DFT results

We ran r²SCAN on a (11-20)-oriented surface of eta-Ti3N2 (4.5 Å slab) and found that its mean NN distance is 1.954 Å, its film thickness measured between the outermost atomic centers is 2.913 Å and its shortest interatomic distance d_min is 1.876 Å.

We ran r²SCAN on U3As4 in I-43d, No. 220 and found that its average DOS within approximately ±0.4 eV of the Fermi level is 0.937 states/eV per atom, its near-EF spin polarization is 89.56 % and its largest local magnetic moment (spin contribution) is 2.055 μB. Experimentally, it has an ordered moment of 1.82 μB (for U, neutron diffraction).

We ran DFT-LDA on a v(Al)^{0} center (site 1 of 3) in Y2Au3Al4Sn in P-4m2, No. 115 (40-atom host supercell, chemical potentials taken from the elemental phases) (remark: doubtful: it includes the strain energy of another functional's geometry) and found that its defect formation enthalpy ΔHf is 2.7 eV.

When a (10-10)-oriented surface of KBiTe2 in R-3m, No. 166 (7.8 Å slab) is calculated with HISS, the theoretical band-gap energy is 0.2 eV.